Simulation summary

Formula; experiment; Functional; Volume [Å³ per atom]
majindeite (Mo3Mg2O8); volume 10.93 Å³/atom (293 K, diffraction); r2SCAN; 11